crystal & space group & system & method & remark & result & measured \\
\hline
tetragonal InCu$_2$BTe$_4$ & No. 82 & - & SevenNet-0 (machine-learned potential) & - & formation energy -0.1 eV/atom & - \\
K$_{4}$O$_{4}$Ru & C2/m, no. 12 & - & DFT-PBEsol & - & formation energy -1.3 eV/atom & - \\
magnesium orthotitanate (Mg$_{2}$TiO$_{4}$) & Imma, no. 74 & at 8 gigapascals & hybrid DFT (HSE06) & - & lattice constant a 5.786 Å; lattice constant b 11.88 Å; lattice constant c 8.290 Å; density 3.742 g/cm³; mean distance to the nearest neighbour 1.877 Å; shortest distance from Mg to its first shell of neighbours 2.008 Å & Mg2TiO4 (Fd-3m) at ambient pressure: density = 3.53 g/cm³ (298 K) \\
In2ZrSe3 & P21/m & +2.4% biaxial strain in the (010) plane & rev-vdW-DF2 & - & energy relative to the unstrained cell 5.057 meV/atom; mean in-plane stress, positive in tension 1.167 GPa & - \\
C$_{3}$H$_{20}$N$_{4}$O$_{10}$ & Fmm2, no. 42 & - & r2SCAN+D3(BJ)-ATM & - & theoretical smallest direct gap 5.391 eV & - \\
Cr$_{4}$GaNiS$_{8}$ & F$\bar{4}$3m, no. 216 & - & DFT-PBEsol & without LO-TO splitting & highest zone-center phonon 411 cm-1 & - \\
CaN$_{2}$Zr & R$\bar{3}$m, no. 166 & - & WC & - & theoretical smallest direct gap 1.038 eV & - \\
triiron silicide (Fe$_{3}$Si) & Fm$\bar{3}$m, no. 225 & under uniaxial strain of -2.4% in the [001] direction & DFT (r2SCAN) & - & density of states within about 0.2 eV of the Fermi level 0.652 states/eV per atom; mean Fermi velocity 4.451 10⁵ m/s; spin polarisation near the Fermi level -45.28 %; largest spin moment on one atom 2.705 μB & unstrained Fe3Si (Fm-3m): ordered moment = 1.2 μB (for Fe) \\
Hf$_{2}$NbS$_{8}$Sn & P2/m, no. 10 & under uniaxial strain of -2% in the [001] direction & rVV10 & - & density of states within about 0.4 eV of the Fermi level 0.283 states/eV per atom; energy relative to the unstrained cell 3.134 meV/atom; uniaxial stress, positive in tension -2.189 GPa & - \\
V11Mn & Immm & - & optPBE-vdW & - & volume 13 Å³/atom & - \\
Al5GaP5As & P1 & - & RS-DDH+SOC & - & theoretical band gap 2.2 eV & - \\
MoTa$_{2}$Ti & Immm, no. 71 & - & RPA@r2SCAN & - & formation energy 0.0 eV/atom & - \\
Hg$_{3}$Mg$_{2}$Te$_{7}$Zn$_{2}$ & R3m, no. 160 & (10$\bar{1}$0) in-plane biaxial strain of -1.5% & SevenNet-0+D3(BJ) (machine-learned potential) & - & energy relative to the unstrained cell 2.214 meV/atom; mean in-plane stress, positive in tension -0.730 GPa & - \\
CP$_{3}$Ta$_{8}$ & P422, no. 89 & - & SevenNet-l3i5 (machine-learned potential) & - & shear modulus (Hill average) 81.75 GPa; Young's modulus (Hill average) 218.9 GPa; elastic constant C11 351.9 GPa; elastic constant C12 164.9 GPa; elastic constant C13 186.4 GPa; elastic constant C33 269.3 GPa & - \\
Ga$_{4}$Mn & Im$\bar{3}$m, no. 229 & (110) in-plane biaxial strain of -1% & SevenNet-0 (machine-learned potential) & not the ground state & energy relative to the unstrained cell 1.449 meV/atom; mean in-plane stress, positive in tension -1.335 GPa & - \\
Mg$_{4}$Pb$_{6}$S$_{5}$Se$_{4}$Te & Pm, no. 6 & - & hybrid DFT (HSE06) & - & theoretical smallest direct gap 1.013 eV & - \\
GeLi$_{2}$PbS$_{3}$Se & Cmm2, no. 35 & Cm site ordering, fraction of unlike pairs = 44% & rSCAN & doubtful: it includes the strain energy of another functional's geometry & energy relative to the Cm order with 50% unlike pairs 2.323 meV/atom & - \\
C8H6IN & P-1 & - & rVV10 & - & hole mass (harmonic mean over directions) 1.599 m_e; shear modulus (Hill average) 4.34 GPa; Young's modulus (Hill average) 11.65 GPa; Poisson's ratio (Hill average) 0.341 & - \\
C$_{8}$H$_{5}$ClP$_{4}$ & P$\bar{1}$, no. 2 & - & r2SCAN+D3(BJ) & - & electron effective mass 1.70 m_e & - \\
Cr2GaC MAX phase & P63/mmc & -2% biaxial strain in the (0001) plane & DFT (r2SCAN) & - & strain normal to the (0001) plane 1.539 % & - \\
Ge$_{4}$Si$_{3}$Sn$_{3}$ & Imm2, no. 44 & - & DFT (r2SCAN) & - & formation energy 0.1 eV/atom & - \\
Cd$_{5}$Sr & F$\bar{4}$3m, no. 216 & - & PET-OMat-S (machine-learned potential) & - & elastic constant C11 24.70 GPa; elastic constant C12 35.58 GPa; elastic constant C44 1.54 GPa & - \\
Ta2MoO8 & Cmmm & - & PET-OMAD-S (machine-learned potential) & - & bulk modulus 221 GPa & - \\
HfNb$_{2}$P & Cmcm, no. 63 & (001) in-plane biaxial strain of +1.5% & PET-OMat-S (machine-learned potential) & - & volume 18 Å³/atom & - \\